At the DFT-LDA level, CaF2-type nickel disilicide shows a single-crystal elastic constant C44 of 78.88 GPa.
According to DFT (PBEsol), titanium(III) nitride (constrained to the HfN lattice) has a single-crystal elastic constant C44 of 135.3 GPa, a νH of 0.145, an aggregate compressional wave velocity VP of 7.522 km s⁻¹, a transverse elastic wave velocity in the polycrystal of 4.846 km s⁻¹ and a Debye temperature derived from elastic moduli of 705.5 K. Measurements on unstrained TiN (Fm-3m) find a Poisson's ratio of 0.25, a longitudinal speed of sound of 9.4 km/s (Brillouin scattering) and a transverse speed of sound of 5.72 km/s (Brillouin scattering). Measurements on unstrained TiN (cubic, Fm-3m) find a C44 of 163 GPa. Measurements on unstrained TiN (rock-salt (B1), Fm-3m) find a Debye temperature of 636 K.
At the PET-OMat-S (machine-learned potential) level, rhombohedral scandium niobium carbide (ScNbC2) (space group R-3m) shows a single-crystal elastic constant C44 of 165.2 GPa.
At the PET-OMAD-S (machine-learned potential) level, hexagonal ordered Zr2In0.5Al0.5N (space group P-6m2) shows a single-crystal elastic constant C44 of 86.11 GPa.
At the DFT (PBE) level, gold shows a single-crystal elastic constant C44 of 26.42 GPa. In the lab, it shows a C44 of 42 GPa (fcc, 298 K).
At the PET-OMat-S (machine-learned potential) level, tetragonal ruthenium cobalt silicide (Ru2Co3Si10) (space group I4/mmm) shows a single-crystal elastic constant C44 of 81.27 GPa, a νH of 0.344, an aggregate compressional wave velocity VP of 6.763 km s⁻¹, a transverse elastic wave velocity in the polycrystal of 3.301 km s⁻¹ and a Debye temperature derived from elastic moduli of 460.4 K.
At the SevenNet-l3i5 (machine-learned potential) level, tetragonal rubidium lanthanum hafnium sulfide (RbLaHf2S6) (space group P4/mmm) shows a single-crystal elastic constant C44 of 23.81 GPa, a νH of 0.309, an aggregate compressional wave velocity VP of 4.896 km s⁻¹, a transverse elastic wave velocity in the polycrystal of 2.576 km s⁻¹ and a Debye temperature derived from elastic moduli of 295.5 K.
According to EAM (force field), dhcp Al (space group P63/mmc) has a single-crystal elastic constant C44 of 20.48 GPa, a νH of 0.343, an aggregate compressional wave velocity VP of 6.275 km s⁻¹, a transverse elastic wave velocity in the polycrystal of 3.064 km s⁻¹ and a Debye temperature derived from elastic moduli of 400.8 K. As measured, Al (Fm-3m) has a Poisson's ratio of 0.33 (cast), a longitudinal speed of sound of 6.42 km/s (298 K) and a transverse speed of sound of 3.04 km/s (polycrystal, 295 K). As measured, Al (phase not stated) has a Debye temperature of 428 K (limit as T approaches 0 K).